| Formula | Space group | Case | measured | Functional | Remark | Result |
|---|---|---|---|---|---|---|
| Sb | Pm-3m | - | - | PBEsol+D3(BJ) | - | mean Fermi speed 16.10 10⁵ m/s |
| GeSiCSn | Cm | at 20 GPa | - | AM05 | - | atomic volume 14.5 Å3/atom |
| MnBiTe₃ | C2/m | - | - | rev-vdW-DF2 | doubtful | N(E) within ~0.2 eV of EF 0.268 states/eV per atom |
| trigonal tellurium | P3₁21 | uniaxial [11̄00] strain of +1% | - | PBE+D3(BJ) | - | mean transverse normal strain -0.268 % |
| LiRu₃Si₂ | P6/mmm | - | - | PET-OMat-S (machine-learned potential) | - | heat of formation -0.10 eV atom⁻¹ |
| W₃Ti | Cmmm | - | - | MACE-MPA-0 (machine-learned potential) | - | heat of formation -0.03 eV atom⁻¹ |
| Li₂LaBiS₄ | C2/m | - | - | PET-MAD-S 1.6+D3(BJ) (machine-learned potential) | - | Voigt–Reuss–Hill shear modulus 22.86 GPa; VRH Young's modulus 58.91 GPa; Poisson's ratio νH in the Hill approximation 0.288; polycrystalline longitudinal sound velocity 4.052 km/s; polycrystalline shear wave velocity 2.210 km/s; ΘD (elastic) 263.0 K |
| Ru₂Co₂PdSi₁₀ | R3m | - | - | MACE-MPA-0 (machine-learned potential) | - | B0 162 GPa |
| Hf2ZrGeO8 | C222 | - | - | DFT (r2SCAN) | doubtful | CBM effective mass 3.58 m₀ |
| Cd₂SSe | Amm2 | - | - | DFT (LDA) | - | heat of formation -0.44 eV atom⁻¹ |
| GeSi3O8 | P321 | P321 order with 50% unlike pairs | - | DFT (PBEsol) | - | density 2.415 g/cc; average distance from each atom to its closest neighbor 1.626 Å; cell parameter a 5.083 Å; unit-cell edge length c 17.51 Å |
| ferroelectric lithium metatantalate | - | under biaxial strain of +1.2% in the (112̄0) plane | unstrained LiTaO3 (R3c): band gap = 4.8 eV (powder, UV-vis diffuse reflectance) | HSE06@PBE | - | theoretical energy gap 5.63 eV |
| rock-salt CdTe | Fm-3m | - | CdTe (F-43m): volume = 34.01 Å³/atom (diffraction) | PET-OMat-S (machine-learned potential) | - | atomic volume 28.9 Å3/atom |
| Zr5TiN6 | P-3m1 | - | - | SevenNet-l3i5 (machine-learned potential) | - | B0 247 GPa |
| In₂GaAlSe₆ | P6̄m2 | - | - | MACE-MPA-0+D3(BJ) (machine-learned potential) | - | B0 68 GPa |
| In₃GaTe₂Se₂ | F222 | uniaxial [001] strain of +1% | - | DFT (r2SCAN) | - | total energy per atom referenced to zero strain 0.277 meV atom⁻¹; σ_uniaxial (tensile > 0) 0.317 GPa |
| yttrium orthoniobate | P2₁ | - | - | optB86b-vdW | - | CBM effective mass 1.53 m₀ |
| Li2P3 | C2/m | - | - | hybrid DFT (HSE06) | - | theoretical direct band gap 1.499 eV |
| aluminium antimonate | P3₁21 | under biaxial strain of +1.5% in the (0001) plane | - | PBE+D3 | - | total energy per atom referenced to zero strain 1.061 meV atom⁻¹; average in-plane stress (tensile positive) 0.729 GPa |
| Co₂OF₃ | Imma | - | - | PBE+U | - | atomic volume 11.3 Å3/atom |
| GaIn₃As₄ | Pmm2 | - | - | DFT (PBEsol) | - | density 5.540 g/cc; average distance from each atom to its closest neighbor 2.550 Å; cell parameter a 4.226 Å; length of lattice vector b 8.474 Å; unit-cell edge length c 5.975 Å; average nearest-neighbor distance at the 4-coordinate In site 2.625 Å |
| Hf₂SSeTe₂ | P3m1 | - | - | DFT (LDA) | doubtful | N(E) within ~0.2 eV of EF 0.297 states/eV per atom |
| C40 tungsten silicide | - | - | - | hybrid DFT (HSE06) | - | theoretical direct band gap 1.154 eV |
| dibismuth tetroxide | P4₂/mnm | - | BiO2 (P21/m): volume = 23.80 Å³/atom (298 K, diffraction) | DFT (r2SCAN) | - | atomic volume 15.4 Å3/atom |
| LiCuCl₂ | R3̄m | pressurized to 9 GPa | - | DFT (PBEsol) | - | theoretical direct band gap 2.736 eV |
| HfSnO₄ | R3̄m | pressurized to 8 GPa | - | DFT (r2SCAN) | doubtful | enthalpy with the I41/a phase taken as zero 75.59 meV atom⁻¹ |
| FeBC | P6₃mc | under biaxial strain of +0.5% in the (112̄0) plane | - | PET-OMat-S (machine-learned potential) | - | atomic volume 7.8 Å3/atom |
| coesite (silicon(IV) oxide) | C2/c | - | volume = 11.45 Å³/atom (diffraction) | DFT (r2SCAN) | - | atomic volume 11.5 Å3/atom |
| Sr5Al9 | R-3m | -1% biaxial strain in the (0001) plane | - | DFT (PBE) | - | N(E) within ~0.4 eV of EF 0.461 states/eV per atom; total energy per atom referenced to zero strain 1.816 meV atom⁻¹; average in-plane stress (tensile positive) -1.058 GPa |
| Sr₂Sn₂As₃Cl₃ | Cm | under biaxial strain of -2.25% in the (100) plane | - | rev-vdW-DF2 | doubtful | cell parameter a 15.83 Å; length of lattice vector b 4.180 Å; unit-cell edge length c 8.795 Å; average distance from each atom to its closest neighbor 2.822 Å; shortest Sr–neighbor distance in the first coordination shell 2.840 Å; distance from strontium to the furthest atom in its first coordination sphere 3.292 Å |
| SrPbHf2O6 | P4/mmm | - | - | SCAN | - | theoretical energy gap 3.52 eV |
| TaNbC₂ | R3̄m | uniaxial [0001] strain of +0.75% | - | DFT (PBEsol) | - | atomic volume 11.0 Å3/atom |